Simulation summary

We ran GFN1-xTB (tight binding) on RuIr8 (I4/mmm) and found that its volume per atom is 15 Å³ per atom. We ran r²SCAN+D3(BJ) on MoS2 (P-6m2) and found that its volume per atom is 18 Å³ per atom. In experiments on MoS2 (R3m), the volume is 17.73 Å³/atom (diffraction).